DFT results

Compound, Symmetry, Case, lab value, Functional, Remark, Result
TiNb5C3, "R3, no. 146", "neutral V_{C} defect, 36-atom supercell", -, GGA-PBEsol, -, density of states within about 0.4 eV of the Fermi level 0.634 states/eV per atom
Ca2BiF, "P2_1/c, no. 14", -, -, GW (G₀W₀@r²SCAN), -, calculated band gap 1.84 eV
GaS, "C2/m, no. 12", "free-standing 2D crystal, 3-layer slab", "GaS (2H hexagonal, P63/mmc): band gap 2.7 eV (few layers, 5 layers, spectroscopic imaging ellipsometry)", HSE06+D3(BJ), -, calculated band gap 2.90 eV
h-W2N3, -, "O_{N} defect (3-fold site), 1 in every 24 substituted", -, vdW-DF-C09, -, density of states within about 0.4 eV of the Fermi level 0.378 states/eV per atom
ScPt12Sn3, "P4/mmm, no. 123", "neutral V_{Pt} defect (site 1 of 5), 32-atom host supercell, chemical potentials taken from the elemental phases", -, r2SCAN meta-GGA, -, formation energy 2.18 eV
(11-20) TaWN surface, "P3m1, no. 156", 4.6 Å thick film, -, vdW-DF, doubtful: it includes the strain energy of another functional's geometry, surface energy 2.31 J/m2
InGaB2As3Sb, "P1, no. 1", -, -, MACE-MPA-0 (machine-learned potential), -, longitudinal speed of sound in a polycrystal 4.132 km/s; transverse speed of sound in a polycrystal 2.075 km/s; elastic Debye temperature 252.8 K
Zr2Ti2Si3GeTe4, "Fmm2, no. 42", -, -, HSE06 hybrid DFT, doubtful: it relaxed to a cell whose proportions differ from the given one's by over 8%, volume 21.8 Å³/atom